When the (001) surface of Co2GeS2Se (P21) (11.1 Å film) is calculated with GGA-PBEsol, the ⟨dNN⟩ is 2.212 Å, the height difference between the highest and lowest nuclei in the film is 9.784 Å and the min. internuclear distance is 2.090 Å.
When SnCSi4 (Cm) is calculated with r²SCAN, the D_calc is 3.427 g cm⁻³, the ⟨dNN⟩ is 2.129 Å, the unit-cell edge length a is 10.56 Å, the b is 3.613 Å, the length of lattice vector c is 12.36 Å and the β (conventional cell) is 91.90 deg.
We ran LAK on SrCaIr2O6 (Amm2) (remark: doubtful) and found that its ΔH_mix relative to CaIrO3 (Cmcm) and SrIrO3 (Cmcm) is 6.535 meV per atom.
We ran GGA-PBEsol on Cs3BrI2 (Cmmm) and found that its unit-cell edge length a is 6.295 Å, its b is 18.72 Å and its length of lattice vector c is 4.431 Å.
We ran HSE06@PBE on a 2D sheet of Sb2Te3 (Pnma) (2 layers) and found that its theoretical direct band gap is 0.973 eV.
When the V_Se (q = 0) defect in WMoS3Se (P3m1) (24-atom cell, from the pure elements) is calculated with PBE+D3(BJ), the formation enthalpy is 2.76 eV.
We ran MS2 on 3C-Ag and found that its mean density of states in a window of roughly ±0.4 eV centred on EF is 0.311 states/eV per atom.
We ran GGA-PBEsol on the V_Cl (q = 0) defect (site 2 of 2) in ordered KCl0.75Br0.25 (R-3m) (under +1% of biaxial strain in the (0001) plane ({111} on the underlying cubic axes), 32-atom cell) and found that its max. atomic spin moment ms is 0.016 μ_B.
We ran HSE on chalcopyrite CdGeAs2 (I-42d) and found that its theoretical direct band gap is 0.459 eV. In experiments on it, the band gap is 0.53 eV.
When chalcopyrite AgGaTe2 is calculated with r²SCAN, the G_Hill is 17.86 GPa, the E_Hill is 47.47 GPa, the C11 is 62.66 GPa, the C12 is 37.87 GPa, the C13 is 39.12 GPa and the C33 is 58.67 GPa.
We ran MS2 on a 2D sheet of AlNbAs2Br2 (Pm) (1 layer) (remark: doubtful) and found that its E_vac − E_VBM is 5.54 eV.
We ran PET-OMat-S (machine-learned potential) on the Bi_Si defect in beta-Si3N4 (P6_3/m) (1 in 12) and found that its substitutional energy is 8.00 eV.
When a sheet of 2H-TaS2 (P63/mmc) (5 layers) is calculated with optB88-vdW, the mean density of states in a window of roughly ±0.2 eV centred on EF is 0.763 states/eV per atom.
When the (100) surface of In2GaP3 (I-4m2) (4.0 Å film) is calculated with r2SCAN+D3(BJ), the E_vac − E_VBM is 5.55 eV.
We ran PET-MAD-S 1.6 (machine-learned potential) on a neutral Th vacancy in Th2Ga (I4/mcm) (24-atom cell, Th-rich) and found that its formation enthalpy is 2.54 eV.
When the V_Si (q = 0) defect (next to 3 Ge and 1 Si) in Si3GeSn2 (P3m1) (24-atom cell, from the pure elements) is calculated with PET-OMat-S (machine-learned potential), the formation enthalpy is 1.70 eV.
We ran HSE on CsCu2Br3 (Cmcm) and found that its theoretical max. energy gap near EF is 3.344 eV and its theoretical occupied-unoccupied gap is 3.344 eV. In experiments on it, the optical gap is 3.89 eV (powder, photoluminescence excitation peak at room temperature).
When monoclinic InGaO3(100) (C2/m) (12.7 Å film) is calculated with PBEsol+D3 (remark: doubtful: it includes the strain energy of another functional's geometry), the γ_surf is 0.78 J m⁻².
We ran GGA-PBE on YTaMo3W (R3m) and found that its mean density of states in a window of roughly ±0.4 eV centred on EF is 0.592 states/eV per atom and its ΔH_mix relative to YTaW4 (F-43m) and YTaMo4 (F-43m) is 2.728 meV per atom.
We ran GGA-PBEsol on the (10-10) surface of wurtzite SiGe (P63mc) (6.8 Å film, hydrogen-capped) and found that its theoretical direct band gap is 0.993 eV.
We ran PBE+D2 on the V_Zn (q = 0) defect in Zn2SiO4 (I-42d) (28-atom cell) and found that its total magnetic moment per cell is 2 μ_B and its max. atomic spin moment ms is 0.192 μ_B.
When the V_Ga (q = 0) defect (site 3 of 3) in ordered Ga1.5Al0.5O3 (R3) (40-atom cell, from the pure elements) is calculated with MACE-MPA-0+D3(BJ) (machine-learned potential), the formation enthalpy is 9.42 eV.
We ran MACE-MPA-0 (machine-learned potential) on a 2D sheet of NiSePS2 (C2) (1 layer) (remark: doubtful: it includes the strain energy of another functional's geometry) and found that its E_f is -0.17 eV per atom.
We ran GGA-PBE on zinc-blende InP and found that its V/N is 26.4 Å^3/atom. In the lab, it shows a volume of 25.27 Å³/atom (diffraction).